{"formula": "BaRh3Zn2", "sg": "P6/mmm", "case": "(0001) plane strained biaxially by -2.4%", "xc": "DFT (r2SCAN)", "average volume per atom [Å³ per atom]": 18}
{"formula": "NTe", "sg": "Cmcm", "case": "P21/c starting geometry", "xc": "MACE-MPA-0 (machine-learned potential)", "remark": "doubtful: it includes the strain energy of another functional's geometry", "E_form [eV/atom]": 0.9}
{"formula": "ScAuIn5", "sg": "P4/mmm", "case": "under uniaxial strain of -3% in the [001] direction", "xc": "HLE17", "density of states within about 0.2 eV of the Fermi energy [states/eV per atom]": 0.486}
{"formula": "Sn2Ge5Se7", "sg": "R-3m", "case": "+3% biaxial strain in the (0001) plane, other dimensions held", "xc": "hybrid DFT (HSE06)", "theoretical energy gap [eV]": 0.0}
{"formula": "ZnSnBi2", "sg": "Pmmn", "case": "uniaxially strained by +2% along [001], zero transverse strain", "xc": "DFT (PBEsol)", "density of states within about 0.2 eV of the Fermi energy [states/eV per atom]": 0.479, "elastic strain energy [meV per atom]": 2.532, "uniaxial normal stress (compression negative) [GPa]": 1.451}
{"formula": "Ag2CaSiSSe3", "sg": "Cm", "xc": "M06", "theoretical energy gap [eV]": 3.0}
{"formula": "VNbO5", "sg": "P4/nmm", "case": "+1.5% uniaxial strain along [100]", "xc": "PET-OMAD-S+D3(BJ) (machine-learned potential)", "average volume per atom [Å³ per atom]": 13}
{"formula": "MgPt4PdSb", "sg": "P4/mmm", "xc": "MACE-MPA-0 (machine-learned potential)", "G_Hill [GPa]": 57.06, "VRH-averaged elastic modulus E [GPa]": 152.9, "elastic constant C11 [GPa]": 212.1, "elastic constant C12 [GPa]": 136.0, "elastic constant C13 [GPa]": 131.5, "elastic constant C33 [GPa]": 207.3}
{"formula": "CoNi5S8", "sg": "F-43m", "case": "uniaxially strained by +2.4% along [110], zero transverse strain", "xc": "WC", "density of states within about 0.4 eV of the Fermi energy [states/eV per atom]": 0.612}
{"formula": "CdGePSb", "sg": "Pc", "case": "ordered P1 structure with 50% unlike-atom pairs", "xc": "DFT (r2SCAN)", "E_form [eV/atom]": 0.0}
{"formula": "carborundum (SiC)", "sg": "P-4m2", "case": "(001) plane strained biaxially by +1%", "xc": "PET-OMat-S (machine-learned potential)", "average volume per atom [Å³ per atom]": 11, "lab value": "unstrained SiC (R3m): volume = 10.33 Å³/atom (diffraction)"}
{"formula": "β-V2O5", "sg": "P21/m", "case": "+3% uniaxial strain along [010]", "xc": "MACE-MPA-0+D3(BJ) (machine-learned potential)", "elastic strain energy [meV per atom]": 5.639, "uniaxial normal stress (compression negative) [GPa]": 5.205}
{"formula": "Mg4HfAg5", "sg": "P4/mmm", "xc": "DFT (r2SCAN)", "E_form [eV/atom]": -0.2}
{"formula": "HfZrIn6", "sg": "P4/mmm", "xc": "SOGGA", "remark": "doubtful: it includes the strain energy of another functional's geometry", "E_form [eV/atom]": -0.2}
{"formula": "Ir2HgGa", "sg": "Fm-3m", "xc": "DFT (LDA)", "remark": "doubtful", "density of states within about 0.4 eV of the Fermi energy [states/eV per atom]": 0.438}
{"formula": "Mg2NF", "sg": "I41/amd", "xc": "SevenNet-l3i5 (machine-learned potential)", "average volume per atom [Å³ per atom]": 11, "lab value": "volume = 11.00 Å³/atom (diffraction)"}
{"formula": "V2MoTiN4", "sg": "P-6m2", "case": "at the lattice parameters of V2MoCrN4", "xc": "hybrid DFT (HSE06)", "elastic constant C33 [GPa]": 960.5, "elastic constant C44 [GPa]": 295.9, "VRH Poisson's ratio": 0.259, "longitudinal sound velocity v_l (polycrystalline) [km s⁻¹]": 10.28, "S-wave velocity of the polycrystalline material [km s⁻¹]": 5.862, "Debye temperature from elastic wave velocities [K]": 947.1}
{"formula": "SrMg2Au2In2", "sg": "R-3m", "xc": "DFT (PBEsol)", "E_form [eV/atom]": -0.4}
{"formula": "Ag4Ge2S4TeSe", "sg": "Cm", "case": "(001) plane strained biaxially by -2%", "xc": "PET-MAD-S 1.6 (machine-learned potential)", "average volume per atom [Å³ per atom]": 24}
{"formula": "TaNbS4", "sg": "P-3m1", "case": "+1% biaxial strain in the (0001) plane", "xc": "HSE06+D3(BJ)", "density of states within about 0.4 eV of the Fermi energy [states/eV per atom]": 0.575, "elastic strain energy [meV per atom]": 2.978, "average in-plane stress (tensile positive) [GPa]": 2.752}
{"formula": "germanium(II) sulfide (GeS)", "sg": "Imma", "case": "external pressure of 6 GPa", "xc": "vdW-DF-cx", "density of states within about 0.2 eV of the Fermi energy [states/eV per atom]": 0.082}
{"formula": "Cd6S2SeTe3", "sg": "Cm", "xc": "GW (G₀W₀@r2SCAN)", "theoretical energy gap [eV]": 1.3}
{"formula": "Ge5Te7", "sg": "C2/m", "xc": "DFT (PBEsol)", "E_form [eV/atom]": 0.0}
{"formula": "V7Ag", "sg": "Im-3m", "xc": "r2SCAN+SOC", "average volume per atom [Å³ per atom]": 14}